Calculated properties

1. Si3N4 (silicon nitride), (0001)-oriented film, thickness ≈ 7 Å, Sb substituted for the outermost N: PBE conduction band minimum below the vacuum level 3.72 eV
2. (0001) rhombohedral MoW4 surface (R-3m, rhombohedral), film thickness 13.6 Å: AM05 calculated band gap E_g 0.00 eV
3. (010) monoclinic AlN4Sc3 surface (C2/m, monoclinic), film thickness 4.6 Å: PBEsol surface formation energy 3.07 J/m²
4. (010) monoclinic GeNiPtSi surface (P21/m, monoclinic), film thickness 5.3 Å: r2SCAN (remark: doubtful: the cell's symmetry or starting geometry may have kept it from a lower structure) work function φ 4.81 eV
5. In2GaAl3P3As3 (Cm), (010) surface, 6.1 Å film: r2SCAN nearest-neighbor distance averaged over all atoms 2.393 Å, slab thickness d between the centres of the outermost atoms 4.498 Å, smallest interatomic separation 2.313 Å
6. cubic BiFeV (F-43m, cubic), W substituting for vanadium (W_V), 1 in every 8 substituted: PBEsol lattice constant a 5.871 Å, mean dopant-site bond length (CN = 4) 2.513 Å, ΔV/V (per-atom volumes) 0.707 %
7. In3GaAs2Sb2 (Pm), neutral In interstitial, 32-atom cell, from the pure elements: LDA (remark: doubtful: it includes the strain energy of another functional's geometry) E_f 0.86 eV
8. trigonal CGe2Si3 (P3m1, trigonal), neutral Ge vacancy defect (v_Ge) (site 2 of 2), 24-atom simulation cell, with respect to the elemental phases: PBE (remark: doubtful: it includes the strain energy of another functional's geometry) E_f 1.24 eV
9. LiZn, (001)-oriented film, ≈7-Å-thick layer: PBE work function φ 3.32 eV
10. orthorhombic ZrGeO4 (zirconium germanate) (Cmmm, orthorhombic): rigid-ion Morse (force field) polycrystalline shear modulus in the Voigt-Reuss-Hill approximation 135.2 GPa, E_Hill 348.5 GPa, VRH Poisson's ratio 0.288, speed of sound (longitudinal, polycrystalline) 8.932 km/s, transverse elastic wave velocity in the polycrystal 4.870 km/s, elastic Debye temperature θ_D 725.9 K
11. monoclinic BiSc3Se2Te4 (Pm, monoclinic): PBE average distance d_avg from Sc to the 6 nearest atoms 2.918 Å
12. monoclinic In4SSe3 (C2/m, monoclinic), ultrathin sheet, number of layers: 2: revPBE+D3 valence band maximum below the vacuum level 5.42 eV
13. WCrSi4 (C2/m), neutral O interstitial, 36-atom cell: r2SCAN electronic density of states near the Fermi level (within about 0.4 eV) 0.175 states/eV per atom
14. trigonal ZnSnN2 (zinc tin nitride) (P3m1, trigonal), (11-20) slab, film thickness 3.4 Å: r2SCAN (remark: doubtful: it includes the strain energy of another functional's geometry) surface formation energy 1.17 J/m²
15. Bi2Te3 (R-3m), sheet, 3 layers: HSE06@PBE calculated band gap E_g 0.72 eV; vs expt.: Bi2Te3 (R-3m): band gap 0.1 eV (film, 2 layers, Scanning tunnelling spectroscopy)
16. rhombohedral Rh2O3 (rhodium sesquioxide) (R-3c, rhombohedral), (0001) slab, film thickness 7.0 Å: WC surface formation energy 1.61 J/m²